First-principles data

With MS-PBEl, we obtain for the point defect Al_In in ScPt6In (space group P4/mmm, no. 123) (site fraction 1/4) a DOS near E_F (about ±0.4 eV) of 0.568 states/eV per atom.
Calculations on a neutral Hf vacancy in HfMoO4 (space group Cmmm) (24-atom cell) with r2SCAN (remark: doubtful: the average over energy may be far from the value at the Fermi level itself, and can even change the other way) yield a DOS near E_F (about ±0.4 eV) of 0.137 states/eV per atom.
With PBEsol, we obtain for Mg5Rh6Sn (space group Cmmm) a DOS near E_F (about ±0.4 eV) of 0.517 states/eV per atom, a VRH shear modulus G of 75.23 GPa, an E_VRH of 191.2 GPa, a Poisson's ratio from the Hill-averaged bulk and shear moduli of 0.271, a v_L (polycrystal) of 5.476 km s⁻¹ and an isotropic aggregate V_S of 3.071 km s⁻¹.
With vdW-DF2, we obtain for the point defect Hg_Ga (11-fold site) in Co2Ga3 (space group P-3m1, no. 164) (doped with 5.56% mercury) a DOS near E_F (about ±0.4 eV) of 0.806 states/eV per atom.
With HSE06, we obtain for the point defect Vac_Li^× in LiTl2TiCl6 (space group R-3, no. 148) (40-site supercell) (remark: doubtful) a DOS near E_F (about ±0.4 eV) of 0.095 states/eV per atom.
With PBEsol, we obtain for ScPt2Ga7 (space group I4/mmm, no. 139) a DOS near E_F (about ±0.4 eV) of 0.276 states/eV per atom.
With optB86b-vdW, we obtain for Ba2FeWO6 (space group Fm-3m, no. 225) a DOS near E_F (about ±0.4 eV) of 0.280 states/eV per atom, a spin polarisation in the vicinity of the Fermi level of -99.84 % and a largest local spin magnetic moment μ_spin of 3.644 μ_B. In experiments on Ba2FeWO6 (I4/m), the ordered moment is 3.49 μB (for Fe, 10 K, neutron powder diffraction).
Calculations on In2HgTe2 (space group P-1, no. 2) with PBEsol yield a DOS near E_F (about ±0.4 eV) of 0.357 states/eV per atom.
Calculations on the point defect B_C (site 3 of 5) in Si6C5Ge (space group Pm, no. 6) (site fraction 1/10) with GFN1-xTB (tight binding) yield a DOS near E_F (about ±0.4 eV) of 0.068 states/eV per atom.
With HSE06, we obtain for La5P4S (space group C2/m, no. 12) a DOS near E_F (about ±0.4 eV) of 0.190 states/eV per atom.
Calculations on the point defect Sn_Pt in MoPt2-type WPt2 (site fraction 1/18) with HSE06 yield a DOS near E_F (about ±0.4 eV) of 0.417 states/eV per atom.
Calculations on Sc3C (space group R-3m, no. 166) with HISS yield a DOS near E_F (about ±0.4 eV) of 0.741 states/eV per atom.
With HSE12, we obtain for Mg2TiSn (space group P4/mmm, no. 123) a DOS near E_F (about ±0.4 eV) of 0.369 states/eV per atom.
With HSE12s, we obtain for A15 V3Pd a DOS near E_F (about ±0.4 eV) of 0.820 states/eV per atom.
Calculations on K3Ta2PbO9 (space group P-3m1, no. 164) with AM05 yield a DOS near E_F (about ±0.4 eV) of 0.448 states/eV per atom.
Calculations on Mo3PtS4Te4 (space group R3m, no. 160) with revTPSS yield a DOS near E_F (about ±0.4 eV) of 0.353 states/eV per atom.
With AM05, we obtain for the point defect Vac_In^× in Hf3Rh2In3 (space group P31m, no. 157) (48-site supercell) a DOS near E_F (about ±0.4 eV) of 0.503 states/eV per atom.
Calculations on the point defect Vac_Se^× in RbMnSe2 (space group I-4m2, no. 119) (36-site supercell) with PBEsol yield a DOS near E_F (about ±0.4 eV) of 0.426 states/eV per atom, a spin polarisation in the vicinity of the Fermi level of 91.02 %, a net spin magnetic moment per cell of 38 μ_B and a largest local spin magnetic moment μ_spin of 3.990 μ_B.
With PBEsol, we obtain for the point defect H_O (next to 2 Ta) in Ba3ScTa2O9 (space group P-3m1, no. 164) (site fraction 1/18) a DOS near E_F (about ±0.4 eV) of 0.279 states/eV per atom.
Calculations on YbCo2 (space group Fd-3m, no. 227) with PBEsol (remark: doubtful) yield a DOS near E_F (about ±0.4 eV) of 2.658 states/eV per atom.
Calculations on the point defect Au_Cu in Nb3Mo3CuAl (space group R3, no. 146) (site fraction 1/4) with vdW-DF3-opt1 yield a DOS near E_F (about ±0.4 eV) of 1.073 states/eV per atom.
With r2SCAN+SOC, we obtain for the point defect N_i^× in PdAu3Cu2In3 (space group P-62m, no. 189) (27-site supercell) a DOS near E_F (about ±0.4 eV) of 0.308 states/eV per atom.
Calculations on a neutral Mg interstitial in MgPtSn (space group F-43m) (24-atom cell) with PBEsol yield a DOS near E_F (about ±0.4 eV) of 0.398 states/eV per atom.
Calculations on NpOS (space group P4/nmm, no. 129) with PBEsol (remark: doubtful) yield a DOS near E_F (about ±0.4 eV) of 1.718 states/eV per atom and a spin polarisation in the vicinity of the Fermi level of 99.29 %.
With PBEsol, we obtain for Ti4Mn3Ir (space group Pmmm) a DOS near E_F (about ±0.4 eV) of 0.844 states/eV per atom, a spin polarisation in the vicinity of the Fermi level of -25.07 %, a VRH shear modulus G of 89.83 GPa, an E_VRH of 235.5 GPa, a maximum phonon frequency at Γ (simulation cell) of 316.5 cm-1 and a largest local spin magnetic moment μ_spin of 0.541 μ_B.
With r2SCAN, we obtain for Ca2Rh3CuSb4 (space group C222, no. 21) a DOS near E_F (about ±0.4 eV) of 0.504 states/eV per atom.
With PBEsol, we obtain for the point defect P_S (4-fold site) in hexagonal CuS (doped with 16.7% phosphorus) a DOS near E_F (about ±0.4 eV) of 0.326 states/eV per atom.
With HSE06, we obtain for Ag10Au2AlSn3 (space group Pmm2, no. 25) (pair in the close arrangement) a DOS near E_F (about ±0.4 eV) of 0.238 states/eV per atom.
Calculations on the point defect Cr_Al in Mn2AlB2 MAB phase (site fraction 1/5) with PBEsol yield a DOS near E_F (about ±0.4 eV) of 0.681 states/eV per atom, a spin polarisation in the vicinity of the Fermi level of 26.54 %, a net spin magnetic moment per cell of 6.943 μ_B and a largest local spin magnetic moment μ_spin of 1.809 μ_B.
With PBEsol, we obtain for the point defect Vac_Y^× (20-fold site) in YCuAl2 (space group C2/m, no. 12) (36-site supercell) a DOS near E_F (about ±0.4 eV) of 0.549 states/eV per atom.
Calculations on the point defect Vac_Sr^× in SrPdZnGa (space group R3m, no. 160) (32-site supercell) with r2SCAN+SOC yield a DOS near E_F (about ±0.4 eV) of 0.439 states/eV per atom.
Calculations on CaLa3Pt2 (space group Pmc21) with PBEsol yield a DOS near E_F (about ±0.4 eV) of 0.972 states/eV per atom, a VRH shear modulus G of 16.23 GPa, an E_VRH of 44.30 GPa, a Poisson's ratio from the Hill-averaged bulk and shear moduli of 0.364, a v_L (polycrystal) of 2.978 km s⁻¹ and an isotropic aggregate V_S of 1.376 km s⁻¹.